We ran hybrid DFT (HSE06) on Lu$_2$UO$_6$ (space group #150) and found that its calculated least direct gap is 3.93 eV.
When SnO(SO$_4$) (space group #15) is calculated with hybrid DFT (HSE06), the calculated least direct gap is 5.03 eV.
As measured, CuIn5S8 (alloy, Fd-3m) has a smallest direct gap of 1.62 eV (300 K, photoresponse edge of a surface barrier). We ran hybrid DFT (HSE06) on CuIn$_5$S$_8$ (space group #111) and found that its calculated least direct gap is 1.54 eV.
When MgHgSe$_2$ (space group #31) is calculated with hybrid DFT (HSE06), the calculated least direct gap is 1.35 eV.
As measured, CuGaSeS (I-42d) has an optical gap of 1.92 eV (temperature not clearly stated, probably 77 K, absorption) and a band gap of 2.08 eV (experimental value quoted from Samanta). We ran hybrid DFT (HSE06) on CuGaSeS (space group #24) and found that its calculated least direct gap is 1.74 eV and its calculated band gap with spin-orbit coupling is 1.72 eV.
When Dy$_3$AlS$_6$ (space group #36) is calculated with HSE06+D3 (remark: 4f levels left out), the calculated least direct gap is 3.11 eV.
We ran DFT (r2SCAN) on Ge$_5$Te$_6$ (space group #15) (treated as non-magnetic) and found that its calculated least direct gap is 0.46 eV.
We ran hybrid DFT (HSE06) on SrCd$_4$O$_5$ (space group #87) and found that its calculated least direct gap is 2.27 eV.
We ran r2SCANh on TiGe$_2$O$_6$ (space group #15) and found that its calculated least direct gap is 4.90 eV, its calculated band gap with spin-orbit coupling is 4.83 eV, its density is 4.18 g/cm³ and its energy above competing phases is 51 meV/atom.
When GeS$_2$ (space group #166) is calculated with hybrid DFT (HSE06), the calculated least direct gap is 1.84 eV.
In the lab, SrMoO4 (I41/a) shows a density of 4.662 g/cm³ (scheelite). When scheelite-type SrMoO$_4$ (space group #88) is calculated with hybrid DFT (HSE06), the calculated least direct gap is 5.41 eV, the density is 4.65 g/cm³ and the energy above competing phases is -267 meV/atom.
When BaNiO3 (space group P63cm) is calculated with HSEsol, the calculated least direct gap is 3.40 eV, the density is 6.33 g/cm³ and the energy above competing phases is -46 meV/atom.
When BaLaCuTe$_3$ (space group #62) is calculated with hybrid DFT (HSE06), the calculated least direct gap is 1.42 eV.
Experimentally, SrSiO3 (C2/c) has a density of 3.65 g/cm³ (monoclinic). We ran r2SCANh on α-SrSiO$_3$ (space group #15) and found that its calculated least direct gap is 6.27 eV, its density is 3.67 g/cm³ and its energy above competing phases is -58 meV/atom.
We ran hybrid DFT (HSE06) on SbB$_3$O$_6$ (space group #5) and found that its calculated least direct gap is 5.81 eV.
We ran hybrid DFT (HSE06) on Y$_2$GeO$_5$ (space group #15) and found that its calculated least direct gap is 5.87 eV.
We ran hybrid DFT (HSE06) on Ti$_3$GeO$_8$ (space group #65) and found that its calculated least direct gap is 3.14 eV and its calculated band gap with spin-orbit coupling is 3.14 eV.
When K$_3$NaMo$_2$O$_8$ (space group #15) is calculated with hybrid DFT (HSE06), the calculated least direct gap is 5.96 eV.
As measured, HfO2 (monoclinic, P21/c) has a smallest direct gap of 5.61 eV (powder, 300 K, diffuse reflectance). We ran hybrid DFT (HSE06) on HfO$_2$ (space group #60) and found that its calculated least direct gap is 6.47 eV.
When Cd$_5$Al$_2$Te$_8$ (space group #119) is calculated with hybrid DFT (HSE06), the calculated least direct gap is 1.89 eV, the density is 5.32 g/cm³ and the energy above competing phases is 19 meV/atom.
We ran hybrid DFT (HSE06) on YBi2O4Br (space group P4/mmm) and found that its calculated least direct gap is 2.82 eV.
When Ag2MgSiTe4 (space group I-42m) is calculated with hybrid DFT (HSE06), the calculated least direct gap is 1.42 eV.
When Cs$_2$NaVO$_4$ (space group #11) is calculated with hybrid DFT (HSE06), the calculated least direct gap is 5.68 eV and the calculated band gap with spin-orbit coupling is 5.59 eV.
When Cu2CdGeTeS3 (space group Cm) is calculated with hybrid DFT (HSE06), the calculated least direct gap is 1.21 eV.
When PoO2 (Fm-3m) is measured, the density is 8.9 g/cm³ (cubic, 298 K). When PoO$_2$ (space group #225) is calculated with PBE0, the calculated least direct gap is 5.02 eV, the density is 10.03 g/cm³ and the energy above competing phases is 101 meV/atom.
We ran hybrid DFT (HSE06) on Rb$_2$AgLuF$_6$ (space group #14) and found that its calculated least direct gap is 5.32 eV, its calculated band gap with spin-orbit coupling is 5.01 eV, its density is 5.02 g/cm³ and its energy above competing phases is -3 meV/atom.
When Ti$_2$Si$_2$O$_7$ (space group #12) is calculated with r2SCAN+U+rVV10, the calculated least direct gap is 2.05 eV.
In the lab, BaSnO3 (Pm-3m) shows a smallest direct gap of 3.57 eV (cubic perovskite, single crystal, 300 K, STEM-EELS) and a band gap of 3.0 eV. When cubic BaSnO$_3$ (space group #221) is calculated with hybrid DFT (HSE06), the calculated least direct gap is 3.08 eV and the calculated band gap with spin-orbit coupling is 2.64 eV.
We ran hybrid DFT (HSE06) on AgZn$_3$GaS$_5$ (space group #20) and found that its calculated least direct gap is 2.66 eV, its density is 4.30 g/cm³ and its energy above competing phases is 13 meV/atom.
In the lab, ZnGeN2 (Pna21) shows a band gap of 3.3 eV (approximate value) and a band gap of 3.3 eV (orthorhombic, direct). We ran hybrid DFT (HSE06) on orthorhombic ZnGeN2 (space group Pna21) and found that its calculated least direct gap is 3.28 eV, its calculated band gap with spin-orbit coupling is 3.28 eV, its density is 6.06 g/cm³ and its energy above competing phases is -201 meV/atom.
As measured, Y2S3 (monoclinic, P21/m) has a band gap of 2.58 eV. When Y$_2$S$_3$ (space group #167) is calculated with hybrid DFT (HSE06), the calculated least direct gap is 3.70 eV.
When Nb$_3$TeI$_7$ (space group #160) is calculated with hybrid DFT (HSE06), the calculated least direct gap is 1.34 eV.